According to r2SCAN+rVV10, the (11-20) face of Mo2Ru3Ni (space group P3m1, #156) (d_slab = 5.4 Å) has a work function of 4.44 eV. At the PBEsol level, the (010) face of Sr5Ca2 (space group C2/m, #12) (d_slab = 8.7 Å) shows a work function of 2.56 eV. At the PBEsol level, the (110) face of MgIn2Ga (space group I-4m2, #119) (d_slab = 4.4 Å) shows a work function of 4.01 eV. According to r²SCAN, the (10-11) face of Pd3S2 (space group R32, #155) (d_slab = 8.7 Å) has a work function of 4.89 eV. At the rVV10 level, a two-dimensional structure of AgBrCl (space group P21/m, #11) (2-layer) shows a work function of 6.67 eV. According to HSE06, the (110) surface of VNi2Ga (space group Fm-3m) (6.1 Å film) has a work function of 4.53 eV. According to MS-B86bl, a (001) film of PtPd3Ag2 (about 8 Å thick (on the ordered crystal's own axes), with Au for the outermost Ag) has a work function of 5.02 eV. At the GAM level, the (311) face of TaW (space group Fd-3m, #227) (d_slab = 7.7 Å) shows a work function of 3.93 eV. At the r²SCAN level, the (010) face of Sr3In4Ge2 (space group C2/m, #12) (d_slab = 9.2 Å) shows a work function of 3.75 eV. At the PBEsol level, the (0001) face of Pd (space group R-3m, #166) (d_slab = 6.8 Å) shows a work function of 5.42 eV. Measurements on Pd (fcc, Fm-3m) find a work function of 5.19 eV (He I UPS). According to rev-vdW-DF2, the (110) face of TaWMoSi6 (space group I4mm, #107) (d_slab = 9.1 Å) has a work function of 4.58 eV. At the TM level, the (100) surface of IrB2 (space group Pmmn) (4.7 Å film) shows a work function of 5.65 eV. At the PBEsol level, the (001) face of Ba4PtP (space group C2/c, #15) (d_slab = 12.7 Å) shows a work function of 2.37 eV. According to r²SCAN, a neutral germanium vacancy (V_Ge) in a sheet of GeS (simulation box of 32 atoms) (remark: doubtful) has a work function of 6.22 eV. According to HSE06, the (11-20) face of Co4ZnGa3 (space group R-3m, #166) (d_slab = 10.0 Å) (remark: doubtful: the cells may be in different spin or electronic states, so their differences needn't come from the stated change) has a work function of 4.63 eV. At the LDA level, a (0001) film of Ir3Rh (about 11 Å thick, with Cu for the outermost Ir) shows a work function of 5.01 eV. According to MS-PBEl, the (010) face of ScWO4 (space group Cmmm, #65) (d_slab = 6.9 Å) has a work function of 4.26 eV. According to WC, the (001) face of BaSr2Pd (space group Cmcm, #63) (d_slab = 5.2 Å) has a work function of 2.38 eV. At the HSE06 level, the (110) face of FeGaAl (space group I4mm, #107) (d_slab = 10.7 Å) (remark: doubtful) shows a work function of 4.28 eV. At the vdW-DF2 level, the (100) surface of V7Ge (space group I4/mmm) (10.5 Å film) shows a work function of 4.77 eV. According to PBEsol, the (001) face of Ag7Cu2 (space group P-1, #2) (d_slab = 12.0 Å) has a work function of 4.44 eV. According to r²SCAN, the (110) face of MgLaSi2 (space group I41/amd, #141) (d_slab = 7.6 Å) has a work function of 3.63 eV. According to PBEsol+D3(BJ), a two-dimensional structure of AgSb2Te4 (space group R-3m, #166) (thickness 1 layer) has a work function of 4.82 eV. At the HISS level, the (010) face of GeSi3C3Sn (space group Amm2, #38) (d_slab = 6.9 Å) shows a work function of 4.93 eV.